DFT results

LDA run on Ba2Pt5Pd5 in Cmmm finished: electronic DOS in a window of about ±0.4 eV centered on the Fermi energy = 0.740 states/eV per atom
PBE run on KAu3S2 in C2/m, -1.5% biaxial strain in the (001) plane finished: cell length a = 18.98 angstrom, unit-cell edge length b = 4.385 angstrom, lattice parameter c = 8.782 angstrom, calculated density = 6.969 g/cm3, mean nearest-neighbor separation = 2.483 angstrom, shortest K–X distance (X in the first shell) = 3.246 angstrom
MACE-MPA-0+D3(BJ) (machine-learned potential) run on 2H-CuGaO2 in P63/mmc finished: average volume per atom = 11 Å3/atom [measured: CuGaO2 (R-3m): volume = 11.32 Å³/atom (diffraction)]
GFN1-xTB (tight binding) run on SnSi3 in Fmm2, +1.8% shear strain between [100] and [001] (remark: without LO-TO splitting) finished: maximum zone-center phonon frequency (no LO-TO splitting) = 474 1/cm
MACE-MPA-0 (machine-learned potential) run on orthorhombic InMo2Te8Zr2 in Imm2, orthorhombic finished: heat of formation = -0.5 eV/atom
PBEsol run on hexagonal AgNZn in P6_3/mmc, hexagonal (remark: without LO-TO splitting) finished: maximum zone-center phonon frequency (no LO-TO splitting) = 433 1/cm
MACE-MPA-0 (machine-learned potential) run on MoNi2Sn in Fm-3m (remark: without LO-TO splitting) finished: maximum zone-center phonon frequency (no LO-TO splitting) = 179 1/cm
WC run on inverse perovskite Ca3OPb (remark: doubtful: it includes the strain energy of another functional's geometry) finished: heat of formation = -1.6 eV/atom
LDA run on Li2PbHfSe4 in Pmm2, at 1 GPa finished: average volume per atom = 22 Å3/atom
PBEsol run on SnGe2N4 in R3m finished: ΘD (elastic) = 633.7 K
PBE run on Sm5Rh7CoSn15 in Pm finished: average volume per atom = 22 Å3/atom
r²SCAN run on In2Ga2P3Sb in Amm2, Amm2 order finished: calculated bandgap energy = 0.0 eV